Computed values

Q: What does PET-OMat-S (machine-learned potential) give for Ba₂CuPd₃Zn₄ in C222, #21?
A: The mean atomic volume is 21.6 A^3/atom.

Task: estimate the DFT-PBEsol result for Sc4RhLi2Ga in R-3m.
Answer: mean atomic volume 17.9 A^3/atom

Task: estimate the MACE-MPA-0 (machine-learned potential) result for Ti₂SiWC₄ in P3m1, #156.
Answer: mean atomic volume 12.4 A^3/atom

Task: estimate the DFT-PBEsol result for VMnCo4Ga2 in R-3m (+1.5% biaxial strain in the (0001) plane).
Answer: mean atomic volume 11.6 A^3/atom

Task: estimate the r²SCAN+D3(BJ) result for C₅H₄N₂O₃S₂ in P-1, #2 (ε_biax = -1.2% in the (001) plane).
Answer: mean atomic volume 10.7 A^3/atom
Experiment gives unstrained C5H4N2O3S2 (P-1) a volume of 11.38 Å³/atom (293 K, diffraction).

Q: What does PET-OMat-S (machine-learned potential) give for Mg₄ZnTe₅ in R-3m, #166?
A: The mean atomic volume is 26.2 A^3/atom.

Task: estimate the DFT (r2SCAN) result for MgZn5Se2Te4 in P3m1.
Answer: mean atomic volume 27.4 A^3/atom

Task: estimate the r²SCAN+D3(BJ) result for ramsdellite titanium dioxide ([001] axis strained uniaxially by +2.4%).
Answer: mean atomic volume 11.2 A^3/atom
Experiment gives unstrained TiO2 (Pnma) a volume of 11.43 Å³/atom (diffraction).

Q: What does PET-OMat-S (machine-learned potential) give for Ru₃Co₂Rh₃ in Pmm2, #25?
A: The mean atomic volume is 13.2 A^3/atom.

Task: estimate the SevenNet-l3i5 (machine-learned potential) result for CrFeH in Pmma.
Answer: mean atomic volume 8.0 A^3/atom

Task: estimate the PET-OMat-S (machine-learned potential) result for IrCo₂Cu₂Al in Imm2, #44.
Answer: mean atomic volume 12.6 A^3/atom

Task: estimate the DFT (r2SCAN) result for Nb₄CoPt₃Al₄ in Pm, #6.
Answer: mean atomic volume 15.5 A^3/atom

Q: What does DFT-PBEsol give for ZrCo2Sb2 in P-3m1?
A: The mean atomic volume is 17.8 A^3/atom.

Task: estimate the r²SCAN+SOC result for Sc₂SnSb in Cmcm, #63.
Answer: mean atomic volume 24.6 A^3/atom

Q: What does DFT-PBEsol give for Hf₂Ir₃Ni₃ in Pmmm, #47 (ε_biax = +0.75% in the (010) plane)?
A: The mean atomic volume is 14.0 A^3/atom.

Task: estimate the rev-vdW-DF2 result for VSn₄S₈Se₂ in P3m1, #156.
Answer: mean atomic volume 22.5 A^3/atom